diamond cubic silicon (110) (space group Fd-3m, cubic), H-terminated 7.7 Å slab
functional: DFT (LDA)
calculated min. direct gap: 1.116 eV
experiment: bulk Si (Fd-3m): smallest direct gap = 3.4 eV (298 K, at Γ)

GeSiO4 (space group P21212), (010) surface, 9.4 Å film
functional: DFT-PBEsol
calculated min. direct gap: 3.125 eV

AgP2SbSe6 (space group C2), sheet, 1 layer
functional: r2SCAN+rVV10
calculated min. direct gap: 1.768 eV

lithium antimonate (11-20) (space group R-3, rhombohedral), 10.4 Å thick
functional: r2SCAN+D3(BJ)
calculated min. direct gap: 2.826 eV

lithium fluoride (space group Fm-3m, cubic)
functional: HSE06+D3(BJ)
calculated min. direct gap: 12.34 eV
experiment: band gap = 13.7 eV (single crystal, optical absorption)

cotunnite-type calcium hydride (010) (space group Pnma, orthorhombic), 5.4 Å thick
functional: GLLB-SC
calculated min. direct gap: 6.872 eV

ordered Mg₀.₅Zn₀.₅Se (11-20) (space group P3m1, trigonal), 8.2 Å thick
functional: DFT-PBE
calculated min. direct gap: 2.462 eV

ordered Sn₀.₅Ge₀.₅S (space group P2₁/m, monoclinic), two-dimensional crystal, 2 layers thick
functional: DFT (LDA)
calculated min. direct gap: 1.097 eV

ferroelectric LiNbO3 (space group R3c), (11-20) surface, 7.7 Å film
functional: DFT-PBE
calculated min. direct gap: 2.882 eV
experiment: bulk LiNbO3 (R3c): smallest direct gap = 3.8 eV (single crystal, optical absorption)

Zn₆SeTe₅ (100) (space group C2, monoclinic), 12.7 Å thick
functional: HSE06@PBE
calculated min. direct gap: 2.449 eV

aluminum tantalate (space group P2/c, monoclinic)
functional: HSE06@PBE
calculated min. direct gap: 5.768 eV

Bi2Sb2SeTe5 (space group Pm), sheet, 1 layer
functional: HSE06@PBE
calculated min. direct gap: 1.355 eV

YIn₂GaN₄ (010) (space group Cm, monoclinic), 7.1 Å thick
functional: DFT-r2SCAN
calculated min. direct gap: 1.210 eV

magnesium telluride, (110) slab, approx. thickness 12 Å, Se instead of the outermost Te
functional: HSE06@PBE
calculated min. direct gap: 1.443 eV

HfSiC₂ (11-20) (space group R3m, rhombohedral), 9.9 Å thick
functional: DFT-PBEsol
calculated min. direct gap: 0.941 eV

θ-alumina (100) (space group C2/m, monoclinic), 11.6 Å thick
functional: DFT-PBE
calculated min. direct gap: 4.421 eV
experiment: bulk Al2O3 (R-3c): band gap = 8.8 eV

CdSnCl₄ (space group C2/m, monoclinic), two-dimensional crystal, 2 layers thick
functional: HSE06@PBE
calculated min. direct gap: 4.237 eV

1T-platinum diselenide (space group P-3m1, trigonal), two-dimensional crystal, 1L
functional: DFT-PBE
calculated min. direct gap: 1.582 eV

ordered SnSe₀.₇₅S₁.₂₅ (space group Cm, monoclinic)
functional: DFT (LDA)
calculated min. direct gap: 0.928 eV
experiment: SnSe0.75S1.25 (alloy, P-3m1): optical gap = 1.71 eV (300 K, piezoreflectance)

lithium magnesium nitride (space group Pnma, orthorhombic)
functional: DFT-PBE
calculated min. direct gap: 2.369 eV
experiment: LiMgN (alloy, Fm-3m): band gap = 3.2 eV (photoacoustic spectroscopy)

chalcopyrite magnesium silicon nitride (110), 14.7 Å thick
functional: GLLB-SC
calculated min. direct gap: 5.724 eV
experiment: MgSiN2 (Pna21): smallest direct gap = 6.35 eV (film, optical transmittance)

BeZnO₂ (space group P3m1, trigonal)
functional: DFT-HSE06
calculated min. direct gap: 3.889 eV

ordered Mg₀.₆Zn₀.₄O (001) (space group Immm, orthorhombic), 22.7 Å thick
functional: PBE0@PBE
calculated min. direct gap: 3.648 eV

ordered Sn₀.₅Ge₀.₅Te (space group Cm, monoclinic)
functional: HSE06@PBE
calculated min. direct gap: 0.487 eV

Sn₂NBr (space group Pmn2₁, orthorhombic), two-dimensional crystal, 1L
functional: PBE0@PBE
calculated min. direct gap: 1.642 eV

silica, (110) slab, approx. thickness 12 Å, Se instead of the outermost O
functional: PBE0@PBE
calculated min. direct gap: 4.593 eV

Ba2OS (space group R-3m), (11-20) surface, 4.1 Å film
functional: HSEsol
calculated min. direct gap: 3.142 eV

BiSbTe3 (space group R3m), sheet, 1 layer
functional: r2SCAN+D4
calculated min. direct gap: 1.190 eV

ordered In₀.₂₅Ga₀.₇₅Se (space group Cm, monoclinic), two-dimensional crystal, 1L
functional: r2SCAN+D3(BJ)
calculated min. direct gap: 2.367 eV

cadmium oxide (space group P4₂/mnm, tetragonal)
functional: r2SCAN+rVV10
calculated min. direct gap: 0.148 eV
experiment: CdO (Fm-3m): smallest direct gap = 2.35 eV (295 K)

MoSeS (space group Pm), sheet, 2 layers
functional: HSE06@PBE
calculated min. direct gap: 1.949 eV

ordered ZrNCl₀.₅Br₀.₅ (space group R3m, rhombohedral), two-dimensional crystal, 2 layers thick
functional: DFT-HSE06
calculated min. direct gap: 2.924 eV